{"formula": "V2Pt3", "sg": "I4/mmm", "xc": "r²SCAN", "lattice parameter a [Å]": 2.710, "c [Å]": 19.47, "density [g/cc]": 15.97, "mean nearest-neighbour (NN) spacing [Å]": 2.660}
{"formula": "TaNbN", "sg": "P4/nmm", "xc": "r²SCAN", "formation energy [eV/atom]": -0.83}
{"formula": "LiNbIrAl", "sg": "F-43m", "xc": "LDA", "formation energy [eV/atom]": -0.69}
{"formula": "InGaBi2", "sg": "Ama2", "xc": "MACE-MPA-0 (machine-learned potential)", "formation energy [eV/atom]": 0.02}
{"formula": "InGa7Se5S3", "sg": "P3m1", "xc": "rev-vdW-DF2", "CBM effective mass [mₑ]": 0.13}
{"formula": "Mg2Ga2O2Se3", "sg": "P-3m1", "xc": "r2SCAN+D3(BJ)", "formation energy [eV/atom]": -1.53}
{"formula": "CaZnCdSO6", "sg": "R3", "xc": "LDA", "CBM effective mass [mₑ]": 0.34}
{"formula": "In5P2Bi2Sb", "sg": "C2", "xc": "PBEsol+D3", "remark": "doubtful: it includes the strain energy of another functional's geometry", "formation energy [eV/atom]": -0.05}
{"formula": "BaAl4", "sg": "I4/mmm", "case": "(001) biaxial strain, ε = +1.5%", "xc": "PBEsol+D3", "atomic volume [A^3/atom]": 23.0}
{"formula": "MoNiAg2Al6", "sg": "Amm2", "xc": "HSE", "density of states within about 0.2 eV of the Fermi energy [states/eV per atom]": 0.186}
{"formula": "Mg2CoZn3", "sg": "R-3m", "xc": "MACE-MPA-0 (machine-learned potential)", "Hill-averaged shear modulus GH [GPa]": 45.56, "Young's modulus (Voigt–Reuss–Hill average) [GPa]": 114.2, "single-crystal elastic constant C11 [GPa]": 128.3, "single-crystal elastic constant C12 [GPa]": 47.30, "single-crystal elastic constant C13 [GPa]": 44.91, "single-crystal elastic constant C33 [GPa]": 167.4}
{"formula": "U2Pt2Sn", "sg": "P4/mbm", "case": "sheared by +4.5% between the [100] and [001] axes", "xc": "CHGNet 0.3.0 (machine-learned potential)", "strain energy per atom [meV per atom]": 1.331, "shear stress σs [GPa]": 0.418}
{"formula": "ordered TiCl1.5Br1.5", "sg": "Amm2", "xc": "BEEF-vdW", "median energy of optical transitions [eV]": 2.593}
{"formula": "NiPt", "sg": "Pmma", "case": "at 9 GPa", "xc": "PBEsol+SOC", "density of states within about 0.4 eV of the Fermi energy [states/eV per atom]": 1.613, "max. atomic spin moment ms [Bohr magnetons]": 0.538, "maximum on-site orbital magnetic moment (absolute value) [Bohr magnetons]": 0.069, "experiment": "Ni0.5Pt0.5 (alloy, Fm-3m) at ambient pressure: ordered moment = 0.28 μB (for Ni, magnetic diffuse neutron scattering)"}
{"formula": "alpha-quartz SiO2", "sg": "P3221", "xc": "GLLB-SC", "remark": "doubtful", "directionally averaged hole effective mass (harmonic mean) [mₑ]": 3.486}
{"formula": "CsGeBiI6", "sg": "P312", "xc": "GGA-PBEsol", "atomic volume [A^3/atom]": 49.2}
{"formula": "B2 PdAl", "case": "(001) biaxial strain, ε = -0.8%", "xc": "LDA", "remark": "doubtful: the k-mesh, or the interpolation on it, may be too coarse", "strain energy per atom [meV per atom]": 0.083, "average in-plane normal stress (+ tensile, − compressive) [GPa]": -0.614}
{"formula": "MgRhF6", "sg": "P3", "xc": "r²SCAN", "density of states within about 0.4 eV of the Fermi energy [states/eV per atom]": 0.524, "spin polarization near EF [%]": -60.81, "max. atomic spin moment ms [Bohr magnetons]": 0.917, "energy relative to the R-3 ordering [meV per atom]": 70.41}
{"formula": "Mo4N3", "sg": "C2/m", "xc": "GGA-PBEsol", "remark": "without LO-TO splitting", "maximum zone-center phonon frequency (no LO-TO splitting) [cm^-1]": 601}
{"formula": "Li2MgSiTe4", "sg": "I-4", "case": "keeping the Li2MgGeTe4 lattice", "xc": "BEEF-vdW", "calculated Eg^dir [eV]": 1.794}
{"formula": "K2SiH6", "sg": "Fm-3m", "xc": "HSE", "calculated Eg^dir [eV]": 3.539, "Hill-averaged shear modulus GH [GPa]": 11.69, "Young's modulus (Voigt–Reuss–Hill average) [GPa]": 29.12, "single-crystal elastic constant C11 [GPa]": 34.02, "single-crystal elastic constant C12 [GPa]": 11.58, "single-crystal elastic constant C44 [GPa]": 12.02}
{"formula": "α-N", "sg": "Pa-3", "case": "relaxed from Pa-3", "xc": "GW (G0W0 from HSE06)", "calculated VBM–CBM gap [eV]": 14.15, "experiment": "N2 (Pa-3): optical gap = 8.5 eV (film, 6 K, VUV absorption)"}
{"formula": "Ag2Sn3SiAs6", "sg": "P1", "xc": "SCAN+rVV10", "remark": "doubtful: it includes the strain energy of another functional's geometry", "formation energy [eV/atom]": 0.02}
{"formula": "Gd2S3-type Y2O3", "sg": "Pnma", "case": "-3% uniaxial strain along [010], other dimensions held", "xc": "r²SCAN", "strain energy per atom [meV per atom]": 14.11, "tension-positive uniaxial stress [GPa]": -11.66}
{"formula": "MnCo2Ni", "sg": "P4/mmm", "xc": "PET-OMat-S (machine-learned potential)", "remark": "not the ground state", "incompressibility [GPa]": 118}
{"formula": "Fe5Ir4", "sg": "I4/mmm", "case": "sheared by +3.6% between the [110] and [001] axes", "xc": "LDA", "remark": "not the ground state", "net magnetization [μB per atom]": 0.67}
{"formula": "Ir3Pt2Al5", "sg": "P4/mmm", "case": "(001) biaxial strain, ε = -1%", "xc": "SCAN", "calculated VBM–CBM gap [eV]": 0.00}
{"formula": "CsCl-type SnTe", "case": "at 4 GPa", "xc": "WC", "atomic volume [A^3/atom]": 26.0, "experiment": "SnTe (Fm-3m) at ambient pressure: volume = 31.11 Å³/atom (diffraction)"}
{"formula": "La3SnN2", "sg": "I4/mmm", "case": "at 3 GPa", "xc": "HSE", "density of states within about 0.2 eV of the Fermi energy [states/eV per atom]": 0.334}
{"formula": "Mg4CdSnS6", "sg": "P2/m", "xc": "HSE", "calculated VBM–CBM gap [eV]": 1.22}
{"formula": "ordered Mg0.5Cd0.5S", "sg": "P4/mmm", "xc": "HSE", "lattice parameter a [Å]": 3.778, "c [Å]": 5.348, "density [g/cc]": 4.368, "mean nearest-neighbour (NN) spacing [Å]": 2.672, "shortest Mg–X distance (X in the first shell) [Å]": 2.672, "maximum first-shell Mg–neighbour separation r_max [Å]": 2.674}
{"formula": "CaN6", "sg": "Fddd", "xc": "HSE06+BSE", "electron–hole binding energy of the lowest direct excitonic state [eV]": 1.806, "n at 589 nm including e–h interaction": 1.856}